Formula & Space group & Functional & Remark & Theoretical band gap [eV] & measured \\
\hline
Ti$_2$Ta$_2$O$_9$ & Cmmm, #65 & DFT-HSE06 & - & 3.1 & - \\
TaCoGe & F-43m, #216 & DFT-HSE06 & - & 1.8 & - \\
dysprosium orthogallate & R3m, #160 & DFT-HSE06 & 4f levels left out & 4.5 & - \\
KB15N15(N3) & Pm & DFT-HSE06 & - & 4.9 & - \\
ZnGa$_2$GeAs$_4$ & I-4, #82 & DFT-HSE06 & - & 0.9 & - \\
ordered Ge$_{0.5}$Si$_{0.5}$ & P2$_1$, #4 & DFT-HSE06 & - & 1.0 & Ge0.5Si0.5 (alloy, amorphous): optical gap = 1.43 eV (film, hydrogenated a-Si,Ge:H, about 50 at.% Ge, magnetron sputtered, Tauc plot) \\
LiSc$_3$C & Pm-3m, #221 & DFT-r2SCAN & - & 0.0 & - \\
triberyllium diphosphide & Pmma, #51 & DFT-HSE06 & - & 1.2 & - \\
MgTiSb2O8 & Cmm2, No. 35 & DD-r2SCANH with spin-orbit coupling & - & 4.5 & - \\
SrMg$_2$Ga$_2$N$_4$ & P4/m, #83 & DFT-HSE06 & - & 2.9 & - \\
tricalcium divanadate & C2/c, #15 & DFT-HSE06 & - & 5.2 & Ca3V2O8 (R3c): optical gap = 3.55 eV (powder, UV-vis diffuse reflectance onset) \\
Ba$_6$Y$_2$Al$_4$O$_{15}$ & P2/c, #13 & DFT-HSE06 & - & 5.5 & - \\